Relaxed structures from a DFT study of Cu on Te's site in TeO2 (P41212)

They can include metastable forms and reference structures, such as a clean host or a free molecule. Learned potentials proposed many of the starting structures, and made any amorphous part.

A periodic cell (CuO32Te15, charge +1), relaxed in HSE06 with forces of up to 0.46 eV/Å left:
48
Lattice="-9.6885 0 0 0 -9.6885 0 -4.8443 -4.8443 7.7035" pbc="T T T"
O -8.163 -1.34 0.181
O -3.063 -5.995 0.483
O -3.117 -1.236 0.46
O -7.743 -5.826 0.554
O -9.183 -9.036 1.226
O -9.311 -7.745 1.281
O -4.124 -8.429 1.352
O -9.046 -3.628 1.399
O -4.166 -3.62 1.384
Te -7.558 -2.245 1.701
Te -2.562 -7.094 1.914
Te -2.616 -2.311 1.921
Te -7.315 -6.945 2
O -6.228 -10.291 2.334
O -10.919 -5.551 2.45
O -11.129 -10.396 2.489
O -5.925 -5.624 2.46
O -8.658 -11.435 3.159
O -3.814 -11.48 3.258
O -3.638 -6.575 3.353
O -8.397 -6.37 3.428
Te -9.849 -9.87 3.71
Te -5.056 -9.859 3.717
Te -9.834 -4.98 3.865
Te -4.889 -4.94 3.885
O -6.586 -3.78 4.152
O -6.53 -8.393 4.322
O -11.376 -8.592 4.358
O -11.597 -3.705 4.435
O -5.606 -10.934 5.146
O -10.283 -10.998 5.22
O -10.344 -6.119 5.248
O -5.246 -5.92 5.463
Te -6.978 -12.426 5.673
Te -11.816 -12.083 5.721
Te -11.94 -7.463 5.744
Te -7.126 -7.486 5.828
O -13.231 -9.032 6.25
O -8.395 -8.977 6.225
O -8.406 -4.221 6.253
O -5.686 -13.123 6.771
O -10.951 -12.871 7.149
O -10.802 -8.002 7.144
O -5.981 -8.069 7.184
Cu -4.784 -5.052 7.223
Te -9.49 -14.43 7.679
Te -14.326 -9.591 7.66
Te -9.505 -9.546 7.663

A periodic cell (CuO32Te15, charge +2, net moment 1 μB), relaxed in DD-RSH-CAM with forces of up to 0.24 eV/Å left:
48
Lattice="-9.6885 0 0 0 -9.6885 0 -4.8443 -4.8443 7.7035" pbc="T T T"
O -8.23 -1.266 0.274
O -3.126 -5.952 0.527
O -3.065 -1.153 0.496
O -7.796 -5.928 0.553
O -9.264 -8.85 1.226
O -9.649 -7.743 1.241
O -4.161 -8.392 1.342
O -4.12 -3.547 1.342
O -9.038 -3.627 1.386
Te -7.595 -2.221 1.724
Te -2.673 -7.066 1.928
Te -2.596 -2.262 1.907
Te -7.14 -6.844 2.008
O -6.223 -10.349 2.358
O -5.935 -5.466 2.447
O -11.078 -10.382 2.495
O -10.975 -5.583 2.478
O -3.768 -11.455 3.25
O -8.665 -11.417 3.168
O -8.424 -6.461 3.277
O -3.752 -6.533 3.327
Te -5.056 -9.919 3.721
Te -9.863 -9.899 3.78
Te -9.849 -5.031 3.831
Te -4.87 -4.883 3.906
O -6.57 -3.796 4.202
O -6.53 -8.454 4.328
O -11.377 -8.65 4.406
O -11.509 -3.786 4.481
O -5.578 -10.999 5.131
O -10.299 -11.048 5.223
O -10.29 -6.212 5.176
O -5.254 -5.929 5.394
Te -6.952 -12.45 5.704
Te -11.773 -12.159 5.732
Te -11.876 -7.475 5.743
Te -7.135 -7.546 5.798
O -13.165 -8.993 6.317
O -8.358 -9.001 6.254
O -8.372 -4.202 6.279
O -5.664 -13.199 6.762
O -10.746 -7.953 7.133
O -5.936 -8.047 7.126
Cu -4.835 -5.169 7.139
O -10.888 -12.894 7.152
Te -14.318 -9.54 7.644
Te -9.455 -14.414 7.679
Te -9.496 -9.489 7.675

A periodic cell (CuO32Te15, charge +1), relaxed in DD-RSH-CAM with forces of up to 0.11 eV/Å left:
48
Lattice="-9.6885 0 0 0 -9.6885 0 -4.8443 -4.8443 7.7035" pbc="T T T"
O -8.221 -1.294 0.133
O -3.183 -1.261 0.478
O -3.124 -5.939 0.557
O -7.728 -5.747 0.604
O -9.228 -9.075 1.205
O -4.079 -8.428 1.338
O -9.299 -7.747 1.308
O -9.039 -3.586 1.355
O -4.243 -3.597 1.361
Te -7.616 -2.189 1.661
Te -2.564 -7.055 1.928
Te -7.425 -6.991 1.949
Te -2.699 -2.335 1.918
O -6.276 -10.306 2.357
O -11.229 -10.456 2.518
O -10.963 -5.522 2.463
O -5.982 -5.743 2.609
O -8.705 -11.393 3.081
O -3.886 -11.501 3.232
O -3.627 -6.577 3.37
O -8.48 -6.415 3.373
Te -9.901 -9.855 3.607
Te -5.093 -9.902 3.717
Te -9.837 -5.015 3.84
Te -4.891 -4.978 3.892
O -6.566 -3.804 4.226
O -11.366 -8.595 4.337
O -6.52 -8.457 4.373
O -11.53 -3.676 4.42
O -10.25 -10.958 5.139
O -5.616 -10.984 5.127
O -10.371 -6.125 5.211
O -5.149 -5.832 5.554
Te -6.92 -12.478 5.73
Te -11.72 -12.056 5.68
Te -11.919 -7.483 5.709
Te -7.101 -7.538 5.851
O -13.203 -9.025 6.262
O -8.372 -8.954 6.282
O -8.306 -4.253 6.299
O -5.584 -13.123 6.818
O -10.823 -12.808 7.083
O -10.788 -8.012 7.082
O -5.949 -8.098 7.169
Cu -4.671 -4.94 7.272
Te -9.447 -14.403 7.682
Te -14.28 -9.585 7.656
Te -9.519 -9.535 7.657

A periodic cell (CuO32Te15, charge +1), relaxed in DD-RSH-CAM with forces of up to 0.48 eV/Å left:
48
Lattice="-9.6885 0 0 0 -9.6885 0 -4.8443 -4.8443 7.7035" pbc="T T T"
O -8.177 -1.335 0.202
O -3.098 -5.943 0.534
O -3.123 -1.208 0.488
O -7.752 -5.798 0.609
O -9.201 -9.015 1.226
O -4.099 -8.403 1.329
O -9.295 -7.737 1.258
O -9.046 -3.61 1.377
O -4.184 -3.58 1.357
Te -7.582 -2.235 1.693
Te -2.58 -7.061 1.916
Te -2.65 -2.294 1.92
Te -7.335 -6.931 2.018
O -6.249 -10.31 2.35
O -11.15 -10.418 2.506
O -5.946 -5.659 2.518
O -10.927 -5.555 2.464
O -8.688 -11.409 3.11
O -3.837 -11.464 3.235
O -3.642 -6.553 3.34
O -8.426 -6.375 3.415
Te -9.863 -9.876 3.685
Te -5.088 -9.892 3.717
Te -9.848 -5 3.861
Te -4.907 -4.955 3.902
O -6.579 -3.808 4.183
O -6.54 -8.439 4.346
O -11.368 -8.613 4.374
O -11.553 -3.697 4.44
O -5.626 -10.975 5.114
O -10.269 -10.996 5.179
O -10.371 -6.133 5.214
O -5.241 -5.92 5.46
Te -6.97 -12.447 5.673
Te -11.755 -12.081 5.706
Te -11.92 -7.486 5.734
Te -7.116 -7.533 5.834
O -13.191 -9.031 6.289
O -8.372 -8.976 6.265
O -8.377 -4.228 6.273
O -5.694 -13.136 6.751
O -10.873 -12.846 7.114
O -5.948 -8.092 7.149
O -10.772 -8.006 7.103
Cu -4.804 -5.066 7.226
Te -9.461 -14.403 7.682
Te -14.296 -9.581 7.665
Te -9.501 -9.521 7.669

A periodic cell (CuO32Te15, net moment 1 μB), relaxed in DD-RSH-CAM with forces of up to 0.13 eV/Å left:
48
Lattice="-9.6885 0 0 0 -9.6885 0 -4.8443 -4.8443 7.7035" pbc="T T T"
Te -4.658 -9.551 0.017
Cu -9.2 -9.199 0.002
Te -4.639 -4.638 0
O -8.122 -1.069 0.464
O -3.156 -1.119 0.548
O -8.05 -6.041 0.623
O -3.103 -5.958 0.56
O -4.167 -8.369 1.356
O -9.026 -3.56 1.375
O -4.126 -3.532 1.385
O -8.898 -8.403 1.763
Te -7.574 -2.14 1.834
Te -2.583 -7.117 1.91
Te -2.587 -2.218 1.926
Te -7.552 -7.09 2.042
O -11.056 -10.299 2.447
O -10.853 -5.627 2.443
O -6.163 -10.364 2.469
O -6.1 -5.726 2.47
O -8.678 -11.375 3.266
O -3.696 -11.426 3.331
O -3.645 -6.583 3.32
O -8.448 -6.506 3.535
Te -9.926 -9.852 3.831
Te -5.041 -9.884 3.852
Te -5.007 -5.081 3.874
Te -9.841 -4.996 3.852
O -11.352 -3.605 4.169
O -11.428 -8.491 4.385
O -6.585 -8.54 4.372
O -6.531 -3.833 4.439
O -5.52 -11.007 5.234
O -10.572 -10.947 5.233
O -5.454 -6.212 5.257
O -10.472 -6.009 5.261
Te -11.935 -12.396 5.663
Te -11.962 -7.428 5.794
Te -7.063 -7.43 5.778
Te -6.985 -12.418 5.87
O -13.247 -4.056 5.942
O -13.214 -9.011 6.348
O -8.377 -8.969 6.318
O -8.404 -4.181 6.33
O -10.886 -12.894 7.082
O -10.803 -7.947 7.145
O -5.913 -12.964 7.24
O -5.964 -8 7.155
Te -14.396 -9.502 7.687

A periodic cell (CuO32Te15, charge -1), relaxed in DD-RSH-CAM with forces of up to 0.15 eV/Å left:
48
Lattice="-9.6885 0 0 0 -9.6885 0 -4.8443 -4.8443 7.7035" pbc="T T T"
Cu -9.089 -9.089 0
Te -4.671 -4.67 0.001
Te -9.53 -4.643 0.003
O -8.049 -0.877 0.433
O -3.117 -1.125 0.549
O -8.132 -6.075 0.616
O -3.117 -5.992 0.555
O -8.978 -3.482 1.327
O -4.168 -8.385 1.371
O -4.138 -3.555 1.367
O -9.068 -8.458 1.682
Te -7.535 -2.031 1.793
Te -2.585 -7.132 1.914
Te -2.583 -2.219 1.938
Te -7.582 -7.202 1.99
O -10.901 -5.6 2.439
O -11.085 -10.373 2.527
O -6.153 -10.308 2.467
O -6.137 -5.552 2.477
O -8.603 -11.346 3.234
O -3.775 -11.434 3.275
O -3.664 -6.606 3.308
O -8.53 -6.571 3.456
Te -5.013 -5.065 3.839
Te -9.91 -9.858 3.867
Te -5.011 -9.854 3.852
Te -9.863 -5.02 3.852
O -11.417 -3.689 4.247
O -6.591 -8.621 4.429
O -11.451 -8.511 4.398
O -6.501 -3.758 4.472
O -10.399 -10.985 5.226
O -5.463 -10.997 5.237
O -5.53 -6.242 5.176
O -10.443 -6.06 5.264
Te -12.048 -12.427 5.712
Te -11.977 -7.429 5.79
Te -7.064 -7.427 5.766
Te -6.873 -12.377 5.912
O -13.307 -4.227 6.021
O -13.232 -9.011 6.332
O -8.402 -8.982 6.336
O -8.327 -4.13 6.379
O -10.925 -12.978 7.089
O -10.84 -7.961 7.15
O -5.972 -7.962 7.156
O -5.719 -12.893 7.272
Te -9.489 -14.376 7.702

A periodic cell (CuO32Te15, charge -1, net moment 2 μB), relaxed in DD-RSH-CAM with forces of up to 0.10 eV/Å left:
48
Lattice="-9.6885 0 0 0 -9.6885 0 -4.8443 -4.8443 7.7035" pbc="T T T"
Te -4.64 -9.552 0.008
Cu -9.228 -9.166 0.042
Te -4.648 -4.657 0.025
O -8.122 -1.055 0.475
O -3.136 -1.136 0.54
O -8.136 -6.11 0.614
O -3.112 -5.968 0.57
O -4.136 -8.4 1.361
O -8.99 -3.586 1.37
O -4.121 -3.529 1.391
O -9.051 -8.433 1.802
Te -7.562 -2.143 1.826
Te -2.573 -7.123 1.918
Te -2.582 -2.228 1.933
Te -7.592 -7.244 1.999
O -10.85 -5.618 2.438
O -6.094 -5.533 2.442
O -6.17 -10.352 2.485
O -11.079 -10.312 2.463
O -8.678 -11.373 3.243
O -3.713 -11.427 3.316
O -3.646 -6.582 3.308
O -8.447 -6.536 3.504
Te -9.907 -9.824 3.789
Te -9.791 -5.046 3.838
Te -5.028 -5.032 3.83
Te -5.046 -9.872 3.863
O -11.322 -3.601 4.191
O -6.588 -8.603 4.432
O -11.434 -8.481 4.369
O -6.548 -3.772 4.433
O -5.498 -11.015 5.242
O -10.537 -10.919 5.215
O -5.505 -6.21 5.195
O -10.456 -6.036 5.252
Te -11.897 -12.377 5.673
Te -11.965 -7.433 5.79
Te -7.036 -7.412 5.784
Te -6.993 -12.378 5.867
O -13.221 -4.016 6.008
O -13.204 -9.035 6.348
O -8.385 -4.188 6.321
O -8.39 -8.97 6.355
O -10.824 -12.884 7.078
O -5.938 -12.935 7.24
O -5.944 -7.967 7.163
O -10.824 -7.95 7.15
Te -14.371 -9.544 7.7

A periodic cell (CuO32Te15, charge -2, net moment 1 μB), relaxed in DD-RSH-CAM with forces of up to 0.14 eV/Å left:
48
Lattice="-9.6885 0 0 0 -9.6885 0 -4.8443 -4.8443 7.7035" pbc="T T T"
Cu -9.199 -9.197 0
Te -9.522 -4.682 0.004
Te -4.647 -4.646 0
O -3.096 -5.983 0.544
O -8.091 -1.097 0.492
O -3.089 -1.091 0.549
O -8.115 -6.037 0.602
O -4.157 -8.373 1.352
O -8.995 -3.57 1.384
O -4.097 -3.531 1.357
O -9.034 -8.37 1.708
Te -7.525 -2.168 1.847
Te -2.569 -7.123 1.91
Te -2.548 -2.184 1.934
Te -7.608 -7.204 1.98
O -10.87 -5.6 2.44
O -6.072 -5.472 2.424
O -6.17 -10.331 2.477
O -11.056 -10.351 2.551
O -8.618 -11.399 3.266
O -3.756 -11.423 3.269
O -3.64 -6.572 3.293
O -8.456 -6.5 3.483
Te -5.013 -4.995 3.823
Te -9.841 -9.855 3.88
Te -5.029 -9.872 3.852
Te -9.839 -4.993 3.851
O -11.345 -3.61 4.223
O -6.58 -8.598 4.434
O -11.418 -8.483 4.409
O -6.556 -3.772 4.436
O -5.49 -11.013 5.227
O -5.507 -6.21 5.152
O -10.317 -10.914 5.279
O -10.446 -6.023 5.263
Te -12.051 -12.448 5.724
Te -11.968 -7.413 5.794
Te -7.03 -7.39 5.77
Te -7.012 -12.369 5.857
O -13.215 -4.189 5.996
O -8.375 -8.94 6.348
O -8.416 -4.15 6.32
O -13.219 -9 6.351
O -10.883 -12.958 7.101
O -5.942 -12.933 7.212
O -10.828 -7.938 7.159
O -5.936 -7.932 7.154
Te -9.528 -14.366 7.7

A periodic cell (CuO32Te15, charge -3), relaxed in DD-RSH-CAM with forces of up to 0.10 eV/Å left:
48
Lattice="-9.6885 0 0 0 -9.6885 0 -4.8443 -4.8443 7.7035" pbc="T T T"
Cu -9.064 -9.065 0.001
Te -9.524 -4.718 0.023
Te -4.656 -4.656 0
O -7.916 -1.285 0.459
O -8.115 -6.021 0.64
O -3.111 -5.958 0.556
O -3.111 -1.095 0.555
O -4.174 -8.367 1.321
O -9.025 -3.614 1.42
O -4.107 -3.531 1.353
O -9.107 -8.335 1.79
Te -2.565 -7.137 1.881
Te -7.485 -2.282 1.884
Te -2.55 -2.18 1.932
Te -7.649 -7.237 1.998
O -10.845 -5.62 2.437
O -6.057 -5.481 2.419
O -6.163 -10.371 2.482
O -11.096 -10.348 2.579
O -8.636 -11.413 3.24
O -3.763 -11.442 3.278
O -3.626 -6.57 3.273
O -8.419 -6.472 3.522
Te -5.021 -4.998 3.83
Te -9.843 -9.865 3.874
Te -5.039 -9.883 3.852
Te -9.831 -4.987 3.851
O -11.316 -3.575 4.182
O -6.598 -8.607 4.426
O -11.414 -8.47 4.431
O -6.569 -3.791 4.465
O -5.505 -6.251 5.126
O -5.527 -11.007 5.222
O -10.326 -10.901 5.285
O -10.465 -6.001 5.266
Te -12.083 -12.493 5.706
Te -7.126 -12.329 5.821
Te -11.981 -7.409 5.823
Te -7.025 -7.393 5.772
O -13.179 -4.263 5.914
O -8.459 -4.18 6.285
O -13.212 -9.018 6.383
O -8.375 -8.951 6.351
O -10.865 -12.959 7.063
O -10.803 -7.954 7.148
O -5.94 -7.955 7.149
O -6.129 -12.759 7.246
Te -9.563 -14.368 7.682

A periodic cell (CuO32Te15, charge +1, net moment 2 μB), relaxed in DD-RSH-CAM with forces of up to 0.32 eV/Å left:
48
Lattice="-9.6885 0 0 0 -9.6885 0 -4.8443 -4.8443 7.7035" pbc="T T T"
Te -9.479 -4.678 0.032
Te -4.605 -4.675 0.07
O -3.034 -0.976 0.527
O -8.072 -6.056 0.557
O -3.04 -5.809 0.588
O -8.042 -1.289 0.583
Cu -9.478 -9.732 0.887
O -4.155 -8.223 1.253
O -8.892 -3.626 1.448
O -4.12 -3.404 1.366
Te -7.291 -2.387 1.833
Te -2.609 -2.225 1.817
Te -2.548 -7.062 1.87
O -9.159 -8.216 1.956
Te -7.585 -7.158 1.978
O -6.028 -10.369 2.3
O -5.878 -5.522 2.339
O -10.567 -10.37 2.396
O -10.821 -5.609 2.416
O -3.51 -11.232 3.273
O -3.537 -6.551 3.33
O -8.133 -11.607 3.49
O -8.302 -6.306 3.477
Te -5.06 -9.817 3.755
Te -9.844 -9.641 3.93
Te -4.969 -5.094 3.851
Te -9.829 -5.036 3.868
O -6.599 -3.894 4.333
O -6.655 -8.709 4.421
O -11.41 -8.614 4.372
O -11.568 -3.786 4.394
O -5.566 -11.14 4.974
O -10.407 -11.024 5.145
O -5.474 -6.378 5.088
O -10.392 -6.22 5.183
Te -7.238 -12.173 5.293
Te -11.869 -12.161 5.626
Te -11.953 -7.439 5.797
Te -7.021 -7.439 5.754
O -8.51 -4.058 6.186
O -13.22 -9.02 6.319
O -8.445 -8.971 6.337
O -5.04 -13.706 6.802
O -5.979 -12.875 7.02
O -11.019 -12.902 7.083
O -10.865 -7.964 7.166
O -5.963 -7.955 7.187
Te -9.501 -14.275 7.639

A periodic cell (CuO32Te15, charge +3), relaxed in DD-RSH-CAM with forces of up to 0.19 eV/Å left:
48
Lattice="-9.6885 0 0 0 -9.6885 0 -4.8443 -4.8443 7.7035" pbc="T T T"
Te -9.488 -4.731 0.054
Cu -8.705 -9.266 0.384
O -3 -1.022 0.446
O -3.132 -5.871 0.459
O -8.037 -1.259 0.574
O -8.109 -6.202 0.967
O -4.19 -8.306 1.211
O -4.061 -3.426 1.347
O -8.963 -3.57 1.41
Te -2.636 -7.07 1.777
Te -7.318 -2.397 1.8
Te -2.509 -2.138 1.807
O -8.486 -8.636 2.08
O -6.058 -10.445 2.194
O -11.096 -5.539 2.442
O -10.856 -10.341 2.49
Te -7.679 -7.041 2.525
O -6.141 -5.928 2.572
O -3.612 -11.229 3.227
O -3.695 -6.724 3.258
O -8.16 -11.713 3.559
Te -4.972 -9.926 3.572
O -8.791 -6.389 3.781
Te -4.942 -5.256 3.895
Te -10.207 -4.858 3.909
Te -9.989 -9.737 3.973
O -6.879 -8.092 4.016
O -11.791 -3.612 4.337
O -11.414 -8.541 4.436
O -6.505 -3.958 4.37
O -5.713 -10.992 4.893
Te -7.279 -12.236 5.213
O -10.473 -11.052 5.262
O -5.369 -6.358 5.287
O -10.815 -5.924 5.298
Te -12.011 -12.126 5.754
Te -7.078 -7.311 5.823
Te -12.049 -7.446 5.858
O -8.601 -4.015 6.074
O -8.432 -8.876 6.206
O -4.148 -4.091 6.344
O -13.076 -9.211 6.462
O -5.959 -8.204 6.998
O -11.113 -13.011 7.101
O -4.773 -12.919 7.159
O -10.829 -7.829 7.176
Te -9.556 -14.3 7.544
Te -9.429 -9.403 7.688

A periodic cell (CuO32Te15, charge +3, net moment 2 μB), relaxed in DD-RSH-CAM with forces of up to 0.36 eV/Å left:
48
Lattice="-9.6885 0 0 0 -9.6885 0 -4.8443 -4.8443 7.7035" pbc="T T T"
Te -9.493 -4.798 0.137
Cu -8.054 -9.199 0.155
O -3.142 -5.889 0.482
O -8.128 -1.392 0.538
O -3.015 -0.936 0.538
O -8.26 -6.219 1.026
O -4.238 -8.305 1.271
O -3.998 -3.384 1.328
O -9.099 -3.637 1.539
Te -2.651 -7.044 1.834
Te -7.427 -2.474 1.831
Te -2.462 -2.151 1.848
O -7.901 -8.691 1.951
O -5.954 -10.627 2.134
O -11.112 -5.493 2.436
O -10.831 -10.371 2.533
Te -7.627 -7.026 2.555
O -6.156 -5.874 2.561
O -3.556 -11.212 3.247
O -3.728 -6.649 3.287
O -8.162 -11.635 3.534
Te -5.006 -9.97 3.536
O -8.895 -6.551 3.759
Te -4.969 -5.154 3.905
Te -10.208 -4.888 3.929
Te -9.929 -9.726 3.97
O -6.805 -8.032 4.097
O -11.746 -3.501 4.212
O -6.612 -3.949 4.258
O -11.411 -8.62 4.495
O -5.663 -11.043 4.895
Te -7.227 -12.245 5.283
O -10.38 -11.037 5.29
O -5.367 -6.222 5.326
O -10.951 -5.902 5.27
Te -12.037 -11.974 5.593
Te -12.05 -7.508 5.917
Te -7.011 -7.305 5.853
O -8.368 -8.904 6.212
O -8.518 -4.064 6.196
O -4.575 -13.551 6.359
O -12.936 -9.247 6.689
O -5.643 -13.039 6.823
O -11.459 -13.037 6.977
O -5.847 -8.198 6.951
O -10.686 -7.773 7.122
Te -9.417 -14.405 7.653
Te -9.414 -9.363 7.675

A periodic cell (CuO32Te15, charge -1, net moment 2 μB), relaxed in HSE06 with forces of up to 0.17 eV/Å left:
48
Lattice="-9.6885 0 0 0 -9.6885 0 -4.8443 -4.8443 7.7035" pbc="T T T"
Te -4.666 -9.577 0.006
Cu -9.221 -9.166 0.031
Te -4.671 -4.678 0.024
O -8.104 -1.047 0.445
O -3.103 -5.999 0.538
O -3.134 -1.17 0.517
O -8.133 -6.153 0.577
O -4.148 -8.425 1.387
O -8.987 -3.605 1.392
O -4.132 -3.557 1.421
O -9.061 -8.478 1.83
Te -7.538 -2.15 1.82
Te -2.552 -7.153 1.918
Te -2.558 -2.252 1.939
Te -7.564 -7.264 1.996
O -11.059 -10.302 2.44
O -10.828 -5.606 2.411
O -6.082 -5.536 2.406
O -6.129 -10.331 2.454
O -8.642 -11.383 3.276
O -3.629 -6.59 3.325
O -3.688 -11.446 3.355
O -8.428 -6.547 3.519
Te -9.886 -9.806 3.794
Te -9.774 -5.02 3.839
Te -5.014 -5.008 3.814
Te -5.013 -9.843 3.867
O -11.338 -3.594 4.176
O -11.438 -8.452 4.346
O -6.6 -8.58 4.402
O -6.566 -3.734 4.396
O -10.543 -10.899 5.246
O -5.497 -6.181 5.213
O -5.482 -10.98 5.275
O -10.445 -6.01 5.279
Te -11.945 -12.378 5.683
Te -11.99 -7.404 5.79
Te -7.057 -7.385 5.783
Te -7.002 -12.356 5.874
O -13.265 -4.043 5.985
O -13.226 -9.044 6.321
O -8.415 -8.98 6.331
O -8.4 -4.196 6.304
O -10.86 -12.887 7.109
O -5.968 -7.956 7.19
O -10.855 -7.926 7.184
O -5.93 -12.923 7.273
Te -14.395 -9.564 7.698
